r2SCAN gives NaPb2BiO6 in R3 a cell volume per atom of 14.5 Å³/atom. r2SCAN predicts that AuRa₂Sb in Fm-3m has a cell volume per atom of 38.1 Å³/atom. r2SCAN+rVV10 gives K2Al2As2O7 in R-3m a cell volume per atom of 16.4 Å³/atom. r2SCAN+rVV10 gives CsAuP in C2/m a cell volume per atom of 29.2 Å³/atom. r2SCAN predicts that Cs₂LiO₄V in Pmn2₁ has a cell volume per atom of 18.4 Å³/atom. As measured, Cs2LiO4V (Cmc21) has a volume of 19.02 Å³/atom (diffraction). PBEsol predicts that AlBeCo₂ in Fm-3m has a cell volume per atom of 10.0 Å³/atom. r2SCAN predicts that BaNa₂Nb₂O₇ in I4/mmm has a cell volume per atom of 13.6 Å³/atom. r2SCAN gives Zr2N2Se in P-3m1 a cell volume per atom of 15.4 Å³/atom. r2SCAN gives HgS₄SnTl₂ in I-42m a cell volume per atom of 26.4 Å³/atom. r2SCAN gives AlCuSSe in I2₁2₁2₁ a cell volume per atom of 19.9 Å³/atom. r2SCAN+rVV10 predicts that BS₃Tl₃ in P2₁/m has a cell volume per atom of 24.7 Å³/atom. Experiment gives it a volume of 24.98 Å³/atom (diffraction). r2SCAN+rVV10 predicts that ClS₂SbSr in Pnma has a cell volume per atom of 26.2 Å³/atom. r2SCAN gives Ba₂O₆PdZr in Fm-3m a cell volume per atom of 13.7 Å³/atom. r2SCAN predicts that Al₂InKO₄ in P2₁3 has a cell volume per atom of 15.2 Å³/atom. r2SCAN gives P₃Sn in R-3m a cell volume per atom of 21.3 Å³/atom. Measurements on it find a volume of 20.65 Å³/atom (diffraction). r2SCAN gives YBiBr6 in P312 a cell volume per atom of 37.8 Å³/atom. r2SCAN+D4 gives BiLiTe₂ in R-3m a cell volume per atom of 29.4 Å³/atom. r2SCAN+rVV10 gives AgGe2SbTe4 in P4/mmm a cell volume per atom of 27.0 Å³/atom. r2SCAN predicts that Zn3FeO4 in I-42m has a cell volume per atom of 11.9 Å³/atom. HSE06 predicts that CuPt-ordered In₀.₅Ga₀.₅As has a cell volume per atom of 25.7 Å³/atom. r2SCAN+D4 predicts that La2TeI2 in P-3m1 has a cell volume per atom of 39.4 Å³/atom. PBE gives CaKP₂Pt₂ in P-6m2 a cell volume per atom of 22.5 Å³/atom. r2SCAN gives ReTcZn in I4mm a cell volume per atom of 14.1 Å³/atom. r2SCAN predicts that Li6PCl3 in C2/m has a cell volume per atom of 19.2 Å³/atom.